| Formula | Symmetry | observed | Functional | Remark | Cell volume per atom [Å³ per atom] |
|---|---|---|---|---|---|
| B2 nickel monoaluminide | - | volume = 11.96 Å³/atom (diffraction) | DFT (PBE) | - | 12.1 |
| rutile NiF2 | P42/mnm | volume = 11.12 Å³/atom (diffraction) | DFT (PBEsol) | doubtful | 10.7 |
| AlGaO3 | #161 | - | DFT (PBEsol) | - | 9.1 |
| PbSb2Te4 | #166 | - | rev-vdW-DF2 | - | 33.2 |
| O8TaV3 | #12 | - | CHGNet 0.3.0 (machine-learned potential) | - | 10.9 |
| CdZnTe2 | R3m | - | PET-MAD-S 1.6 (machine-learned potential) | - | 31.8 |
| MnO4V | #63 | - | DFT (LDA) | - | 10.4 |
| Be5Cd | #155 | - | DFT (PBEsol) | - | 10.2 |
| chalcopyrite beryllium silicon nitride | - | BeSiN2 (Pna21): volume = 8.36 Å³/atom (diffraction) | SevenNet-0 (machine-learned potential) | - | 8.5 |
| zinc-blende GaSb | F-43m | - | DFT (PBE) | - | 30.0 |
| ordered HfS1.25Se0.75 | #8 | - | r2SCAN+D3(BJ) | - | 23.4 |
| Co6TaTi | #123 | - | SevenNet-0 (machine-learned potential) | - | 11.8 |
| MoO5P | #85 | MoO5P (Cc): volume = 12.23 Å³/atom (300 K, diffraction) | DFT (PBEsol) | - | 11.6 |
| STe2Zr3 | #155 | - | SevenNet-l3i5 (machine-learned potential) | - | 22.5 |
| ordered Hf0.25Zr0.75O2 | #121 | - | MACE-MPA-0+D3(BJ) (machine-learned potential) | - | 11.4 |
| ordered GaSe0.5S0.5 | #186 | - | r2SCAN+D3(BJ) | - | 23.0 |
| Bi4I4SSe3 | #6 | - | DFT (PBEsol) | - | 31.5 |
| V2NbC3 | P-3m1 | - | DFT (PBE) | - | 9.8 |
| ordered Zr0.5Ti0.5Si2 | #22 | - | DFT (PBE) | - | 15.5 |
| GaTi2 | #194 | volume = 16.15 Å³/atom (diffraction) | DFT (PBEsol) | - | 15.6 |
| BaO6PbTi2 | #107 | - | SevenNet-0+D3(BJ) (machine-learned potential) | - | 13.0 |
| Mo3TlTe3 | P63/m | volume = 25.20 Å³/atom (diffraction) | DFT (PBEsol) | - | 25.1 |
| AlGa2In3S4Te4 | #6 | - | DFT (PBE) | - | 27.8 |
| CsYZnTe3 | Cmcm | volume = 35.46 Å³/atom (153 K, diffraction) | PET-MAD-S 1.6 (machine-learned potential) | - | 36.6 |
| Sn | Fm-3m | Sn (I41/amd): volume = 27.06 Å³/atom (298 K, diffraction) | DFT (r2SCAN) | - | 27.4 |
| N4SiSnZn2 | #7 | - | DFT (PBEsol) | - | 11.7 |
| rhombohedral antimony triiodide | #148 | volume = 42.20 Å³/atom (diffraction) | DFT (LDA) | - | 38.9 |
| titanium orthosilicate | #65 | - | MACE-MPA-0 (machine-learned potential) | - | 9.3 |
| Co3Fe3Ni2Pd | #157 | - | MACE-MPA-0 (machine-learned potential) | - | 11.9 |
| bcc indium | - | In (I4/mmm): volume = 26.14 Å³/atom (diffraction) | DFT (r2SCAN) | - | 26.6 |
| ordered Sn0.75Ge0.25S2 | #121 | - | PBE+D3(BJ) | - | 24.6 |
| KNbS3 | #160 | - | PET-OMat-S+D3(BJ) (machine-learned potential) | - | 23.4 |